Calculated properties

At the r²SCAN level, AlTi3O6 (Pna21) shows a formation energy per atom of -3.16 eV per atom.

At the r²SCAN level, K3SnTe3 (No. 12) shows a V/N of 41.1 Å^3/atom. As measured, K3SnTe3 (P21/c) has a volume of 40.08 Å³/atom (diffraction).

According to r²SCAN, a (0001)-oriented VAl3C3 surface (No. 194) has an E_surf of 1.50 J/m2.

According to r²SCAN, Zr3Nb2Sn2As (I4/m) has a net magnetization of 0.00 μ_B/atom.

According to r2SCAN+rVV10, BaIn2BiSb (No. 11) has a density ρ of 6.62 g/cm3, an E_hull (compound itself excluded from the hull) of -3 meV per atom and an atomisation energy per atom of 3.18 eV per atom.

At the r2SCAN+rVV10 level, Sc2SiTe5 (No. 2) (non-spin-polarized) shows a formation energy per atom of -0.93 eV per atom.

At the r2SCAN+rVV10 level, InSnBSe5 (No. 1) shows a V/N of 23.9 Å^3/atom.

At the r2SCAN+rVV10 level, Sc2Si2N4Se (No. 4) shows a formation energy per atom of -1.54 eV per atom.

According to r²SCAN, Ba2TiSiP4 (F222) has a V/N of 26.6 Å^3/atom.

At the r²SCAN level, the (114) surface of MgNi3Pd4 (P4/mmm) shows an E_surf of 1.53 J/m2.

At the r²SCAN level, Ni3Pd5Se2 (No. 1) shows a bulk modulus K of 154 GPa.

At the r²SCAN level, a (11-22)-oriented U2Os3Si surface (No. 194) shows an electron work function of 3.90 eV.